Simulation summary

compound & space group & functional & volume per atom [Å³/atom] & experimental value \\
\hline
bixbyite In$_{2}$O$_{3}$ & - & r²SCAN+rVV10 & 13.0 & volume 12.94 Å³/atom (diffraction) \\
tetragonal Cs2 Hg6 S7 & P4$_{2}$nm, No. 102 & GGA-PBEsol & 27.0 & volume 27.62 Å³/atom (215 K, diffraction) \\
antifluorite Be$_{2}$B & Fm-3m, No. 225 & GGA-PBEsol & 7.9 & volume 8.49 Å³/atom (diffraction) \\
hexagonal Hf5 Sn3 & P6$_{3}$/mcm, No. 193 & vdW-DF3-opt2 & 21.6 & volume 22.19 Å³/atom (diffraction) \\
rhombohedral Ag1 Bi1 P2 Se6 & R-3, No. 148 & SCAN & 26.6 & volume 25.30 Å³/atom (293 K, diffraction) \\
Cu & Fm-3m & r2SCAN meta-GGA & 11.4 & volume 11.79 Å³/atom (293 K, diffraction) \\
akimotoite (MgSiO$_{3}$) & R-3, No. 148 & r²SCAN0 & 8.6 & volume 8.75 Å³/atom (diffraction) \\
orthorhombic Al2 Fe3 Si4 & Cmcm, No. 63 & DFT-LDA & 11.9 & volume 12.81 Å³/atom (293 K, diffraction) \\